First-principles data

r2SCAN+rVV10 run on Cs₄Fe₂O₅ (space group C2/c, no. 15), neutral oxygen vacancy (V_O) (site 2 of 3), 44-atom cell (remark: not the ground state) finished: calculated largest E_g near the Fermi energy = 0.411 eV, calculated energy separation between the highest filled and lowest empty states = 0.411 eV
CAM-B3LYP run on Pb3O4 (space group P42/mbc), Ti substituting for Pb (3-fold site), 1 in 12 finished: calculated largest E_g near the Fermi energy = 5.619 eV, calculated energy separation between the highest filled and lowest empty states = 5.619 eV [lab value: undoped Pb3O4 (red lead, P42/mbc): band gap 2.14 eV]
r²SCAN run on In₂Ga₂PAs₃ (space group C2, no. 5), neutral arsenic vacancy (V_As) (site 1 of 2), 32-atom cell finished: calculated largest E_g near the Fermi energy = 0.825 eV, calculated energy separation between the highest filled and lowest empty states = 0.000 eV
DFT-LDA run on Zn₂SiO₄ phase II, rhenium-on-silicon substitution (Re_Si), 1 in 4 (remark: doubtful: the moment doesn't fit the electron count, so bands are partly filled on this k-mesh) finished: calculated largest E_g near the Fermi energy = 2.502 eV, calculated energy separation between the highest filled and lowest empty states = 0.000 eV [lab value: undoped Zn2SiO4 (willemite, R-3): band gap 5.4 eV]
HSE run on c-BAs finished: calculated largest E_g near the Fermi energy = 1.833 eV, calculated energy separation between the highest filled and lowest empty states = 1.833 eV [lab value: band gap 1.83 eV (zincblende, single crystal, UV-Vis transmission)]
SCAN0 run on Ga₂Al₃P₃Sb₂ (space group Imm2, no. 44) finished: calculated largest E_g near the Fermi energy = 2.273 eV, calculated energy separation between the highest filled and lowest empty states = 2.273 eV
HISS run on La₃SbO₇ (space group Cmcm, no. 63) finished: calculated largest E_g near the Fermi energy = 5.545 eV, calculated energy separation between the highest filled and lowest empty states = 5.545 eV
r2SCAN0 run on SC16 GaAs (space group Pa-3), Br substituting for As, 1 in 16 finished: calculated largest E_g near the Fermi energy = 1.267 eV, calculated energy separation between the highest filled and lowest empty states = 1.267 eV [lab value: undoped GaAs (zincblende, F-43m): band gap 1.42 eV (297 K, earlier measurement quoted from literature)]
r2SCAN+D3(BJ)-ATM run on MgZn₃Se₄ (space group P-43m, no. 215) finished: calculated largest E_g near the Fermi energy = 2.180 eV, calculated energy separation between the highest filled and lowest empty states = 2.180 eV
HSE run on glaserite-type K₃NaMo₂O₈ (space group P-3m1, no. 164), sulfur-on-oxygen substitution (S_O) (3-fold site), 1 in 24 finished: calculated largest E_g near the Fermi energy = 4.847 eV, calculated energy separation between the highest filled and lowest empty states = 4.847 eV
HSE run on K4CdBr6 (space group R-3c) finished: calculated largest E_g near the Fermi energy = 4.483 eV, calculated energy separation between the highest filled and lowest empty states = 4.483 eV
PBE0 run on Ga₅Al₃AsSb₇ (space group Pmm2, no. 25) finished: calculated largest E_g near the Fermi energy = 1.561 eV, calculated energy separation between the highest filled and lowest empty states = 1.561 eV
HSE run on InGa₆P₃As₄ (space group R3m, no. 160) finished: calculated largest E_g near the Fermi energy = 1.470 eV, calculated energy separation between the highest filled and lowest empty states = 1.470 eV
HSE06+D3(BJ) run on HfZr₃S₆Se₂ (space group P1, no. 1), neutral lithium interstitial defect (Liᵢ), 24-atom cell finished: calculated largest E_g near the Fermi energy = 1.001 eV, calculated energy separation between the highest filled and lowest empty states = 0.000 eV
vdW-DF2 run on orthorhombic BeSiN₂, germanium-on-beryllium substitution (Ge_Be), 1 in 8 finished: calculated largest E_g near the Fermi energy = 2.554 eV, calculated energy separation between the highest filled and lowest empty states = 1.640 eV
HSE run on Ba₃Y₄O₉ (space group R3, no. 146) finished: calculated largest E_g near the Fermi energy = 4.857 eV, calculated energy separation between the highest filled and lowest empty states = 4.857 eV [lab value: band gap 5.59 eV (powder, diffuse reflectance)]
PBE0-1/3 run on CsBr₃ (space group R-3m, no. 166), selenium-on-bromine substitution (Se_Br) (2-fold site), 1 in 24 (remark: doubtful) finished: calculated largest E_g near the Fermi energy = 2.684 eV, calculated energy separation between the highest filled and lowest empty states = 2.684 eV
r2SCANh run on Na₄NiTeO₆ (space group P-1, no. 2), neutral nickel vacancy (V_Ni), 48-atom cell finished: calculated largest E_g near the Fermi energy = 1.099 eV, calculated energy separation between the highest filled and lowest empty states = 0.800 eV, total magnetic moment per cell = 4 μB, largest local spin magnetic moment μ_spin = 1.672 μB
WC run on ramsdellite TiO2 (space group Pnma), Sb substituting for Ti, 25% Sb finished: calculated largest E_g near the Fermi energy = 2.429 eV, calculated energy separation between the highest filled and lowest empty states = 0.000 eV [lab value: TiO2 (TiO2(B)): band gap 3.0 eV (n-type)]
DD-r2SCANH run on GaS (space group R-3m, no. 166), silicon-on-sulfur substitution (Si_S), 1 in 14 (remark: doubtful) finished: calculated largest E_g near the Fermi energy = 1.327 eV [lab value: GaS (3-layer polytype, R-3m): band gap 2.55 eV (film, room-temperature photoluminescence)]
r²SCAN run on SrCaMgPAs (space group Cmc2₁, no. 36), neutral strontium antisite on the calcium site (Sr_Ca), 60-atom cell finished: calculated largest E_g near the Fermi energy = 1.531 eV, calculated energy separation between the highest filled and lowest empty states = 1.531 eV
HSE run on CaGa4O7 (space group C2/c), Ir substituting for Ga (site 2 of 2), 1 in 8 finished: calculated largest E_g near the Fermi energy = 2.047 eV, calculated energy separation between the highest filled and lowest empty states = 2.047 eV
HSEsol run on NaH3Co2Mo2O10 (space group C2/m), F substituting for O (next to 1 Mo), 1 in 20 finished: calculated largest E_g near the Fermi energy = 2.409 eV, calculated energy separation between the highest filled and lowest empty states = 2.409 eV, total magnetic moment per cell = 11 μB, largest local spin magnetic moment μ_spin = 2.682 μB
HSE run on PbAl2TiO6 (space group C2/c), neutral H interstitial, 40-atom cell finished: calculated largest E_g near the Fermi energy = 3.422 eV, calculated energy separation between the highest filled and lowest empty states = 1.257 eV, total magnetic moment per cell = 1 μB, largest local spin magnetic moment μ_spin = 0.166 μB